Calculated properties

MoSTe in No. 164 (+1.6% (0001) biaxial strain) was studied in PBE+D3(BJ), where its cell volume per atom equals 21.1 Å³ per atom.

Within PET-OMat-S (machine-learned potential), Ni3In2Sb2 (nickel indium antimonide) in No. 8 (-1.5% (010) biaxial strain) is found to have a cell volume per atom of 17.9 Å³ per atom.

HgZnTe2 in R3m was studied in Stillinger-Weber (force field), where its cell volume per atom equals 30.9 Å³ per atom.

Within DFT-PBEsol, Mn2Cu2GeSb in Pmm2 (-1% biaxial strain in the (100) plane) is found to have a lattice parameter a of 3.767 Å, a cell parameter along the b axis of 3.796 Å, a c of 6.089 Å, a ρ of 8.227 g/cm3, an average nearest-neighbor distance of 2.512 Å and a minimum distance from Cu to its nearest neighbors of 2.497 Å.

Within DFT (LDA), In4BAs2Sb3 in No. 160 is found to have an E_form of 0.09 eV atom⁻¹.

Within SCAN, ordered Zr0.5Ti0.5Si0.5Ge0.5 in No. 6 is found to have a near-Fermi-level density of states (DOS, window half-width ≈ 0.2 eV) of 0.257 states/eV per atom.

Within MACE-MPA-0 (machine-learned potential), rhombohedral lanthanum chromite is found to have a cell volume per atom of 12.3 Å³ per atom. As measured, it has a volume of 11.79 Å³/atom (diffraction).

ordered Ta0.5Nb0.5C in No. 174 (+2.25% [0001] uniaxial strain) was studied in DFT-PBE, where its near-Fermi-level density of states (DOS, window half-width ≈ 0.4 eV) equals 0.542 states/eV per atom, its ΔE vs. the undeformed cell equals 5.851 meV/atom and its uniaxial stress (tension positive) equals 7.846 GPa.